DFT results

When CaAg3Ga2 [Cmmm] (-1% biaxial strain in the (001) plane) is calculated with r2SCAN-L, the average volume per atom is 19.5 Å3/atom.
When Sr₃CaO₄ (strontium calcium oxide) [#65] is calculated with r²SCAN, the average volume per atom is 16.3 Å3/atom.
We ran r²SCAN on HfGaSi (hafnium gallium silicide) [#74] and found that its average volume per atom is 16.0 Å3/atom.
When K4H3F [I4/mmm] (at 3 GPa) is calculated with r²SCAN, the average volume per atom is 18.8 Å3/atom.
When V2Al [Cmcm] (+2% biaxial strain in the (010) plane) is calculated with PBEsol, the average volume per atom is 13.8 Å3/atom.
We ran r²SCAN on Ca₄CsP₂As [#123] and found that its average volume per atom is 35.2 Å3/atom.
When Cs₃TeO₄F [#215] is calculated with PBEsol+D4, the average volume per atom is 25.1 Å3/atom.
When MgNiO₂ (magnesium nickel oxide) [#123] is calculated with rigid-ion Morse (force field), the average volume per atom is 9.4 Å3/atom.
We ran r2SCAN+D3(BJ)-ATM on the Sr-Rh-Zn compound SrRh₂Zn [#166] and found that its average volume per atom is 21.9 Å3/atom.
We ran vdW-DF3-opt2 on ZrHfSe₃Te [#156] and found that its average volume per atom is 26.1 Å3/atom.
When AlB2-type ZrB2 [P6/mmm] is calculated with PET-MAD-S 1.6 (machine-learned potential), the average volume per atom is 10.3 Å3/atom. In experiments on it, the volume is 10.18 Å³/atom (diffraction).
We ran HSE06 on K₂AuF (potassium gold fluoride) [#166] and found that its average volume per atom is 27.4 Å3/atom.
When Sn₃Mg₄GeAs₈ [#1] is calculated with PET-OMAD-S (machine-learned potential), the average volume per atom is 26.9 Å3/atom.
We ran r2SCAN+SOC on Sc₄PAsSb₂ [#10] and found that its average volume per atom is 22.4 Å3/atom.
When the Sr-Ru-Ga compound Sr₂RuGa [#160] is calculated with vdW-DF-cx, the average volume per atom is 31.2 Å3/atom.
We ran r²SCAN on Be4SO3 [Amm2] (+2% biaxial strain in the (001) plane) and found that its average volume per atom is 9.1 Å3/atom.
We ran PET-OMat-S+D3(BJ) (machine-learned potential) on CuAu-I ordered GaInAs₂ and found that its average volume per atom is 25.7 Å3/atom.
We ran r²SCAN on the Ir-Ni compound IrNi [#166] and found that its average volume per atom is 12.6 Å3/atom.
We ran r²SCAN on TlLiCd₃O₄ (thallium lithium cadmium oxide) [#8] and found that its average volume per atom is 15.2 Å3/atom.
We ran r2SCAN+SOC on La₂Ag₃AuSi₄ (lanthanum silver gold silicide) [#21] (at 3 GPa) and found that its average volume per atom is 19.1 Å3/atom.
We ran r2SCAN+SOC on RbKPb2S3 [Cm] and found that its average volume per atom is 32.8 Å3/atom.
We ran LDA on Hf₂Ge₂SeS [#99] and found that its average volume per atom is 17.2 Å3/atom.
We ran LDA on KRbZnSe₂ (potassium rubidium zinc selenide) [#46] and found that its average volume per atom is 28.8 Å3/atom.
When Al₂Cu₂Se₃S [#5] is calculated with r2SCAN+SOC, the average volume per atom is 20.7 Å3/atom.